According to DFT (PBEsol), ordered In$_{0.8}$Ga$_{0.2}$As$_{0.2}$Sb$_{0.8}$ (R$\bar{3}$m, No. 166) (1 GPa) has a volume of 25.2 Å³ per atom.

According to DFT (PBEsol), NbRe$_3$ intermetallic (P2/m, No. 10) has a volume of 15.2 Å³ per atom.

In the lab, PbTe (rock-salt, Fm-3m) at ambient pressure shows a band gap of 0.3 eV. According to PBE0@PBE, altaite (lead telluride) (3 GPa) has a computed band gap of 1.31 eV.

At the DFT (PBE) level, AgCuAs2S2 (Pmn21) (-3% biaxial strain in the (010) plane) shows a density of states within about 0.4 eV of the Fermi level of 0.079 states/eV per atom, an energy relative to the unstrained cell of 11.62 meV/atom and a mean in-plane stress, positive in tension of -2.843 GPa.

In the lab, unstrained Na3SbSe4 (I-43m) shows a volume of 26.38 Å³/atom (diffraction). According to SevenNet-0 (machine-learned potential), cubic sodium selenoantimonate (+2.4% isotropic strain within the (001) plane) has a volume of 27.5 Å³ per atom.

According to DFT (PBEsol), ScSi$_2$NbO$_8$ (I$\bar{4}$m2, No. 119) has a volume of 10.4 Å³ per atom.

At the PET-OMat-S+D3(BJ) (machine-learned potential) level, LiAl$_5$S$_8$ (lithium aluminum sulfide) (F$\bar{4}$3m, No. 216) shows a bulk modulus of 84 GPa.

According to HSE06 hybrid DFT, TiSiC2 (P63mc) has a computed smallest direct gap of 1.714 eV.

According to DFT (PBE), Mn$_3$Ir$_2$Al$_3$ intermetallic (P$\bar{6}$m2, No. 187) (uniaxially strained by -1% along [0001]) has a volume of 15.1 Å³ per atom.

At the PET-MAD-S 1.6 (machine-learned potential) level, Ca$_2$AgIn intermetallic (Amm2, No. 38) (remark: without LO-TO splitting) shows a highest zone-center phonon of 185 cm⁻¹.

According to DFT-LDA, ZnGeO$_2$ (Cmc2$_1$, No. 36) (remark: doubtful: it includes the strain energy of another functional's geometry) has a formation energy of -1.42 eV per atom.

At the DFT (PBEsol) level, Sc3Ta3Al2N2 (Amm2) shows a formation energy of -0.87 eV per atom.

According to DFT (PBEsol), MgGa$_2$GeN$_4$ (Pmm2, No. 25) (+1% isotropic strain within the (001) plane) has a longest distance from N to its first shell of neighbours of 2.103 Å and a strain normal to the (001) plane of -1.188 %.

At the DFT (PBE) level, a nanosheet of AgGaSSe (lattice fixed to that of InGaSSe) (remark: doubtful) shows a work function of 5.37 eV.

At the r2SCAN meta-GGA level, Ru$_3$SiGe$_4$ (P3m1, No. 156) (-2.25% equibiaxial strain in (0001), other strain components zero) shows a density of states within about 0.2 eV of the Fermi level of 0.681 states/eV per atom, an energy relative to the unstrained cell of 15.68 meV/atom and a mean in-plane stress, positive in tension of -6.371 GPa.

According to HSE06@PBE, RbGaH$_4$ (rubidium gallium hydride) (I$\bar{4}$m2, No. 119) has a computed smallest direct gap of 4.924 eV.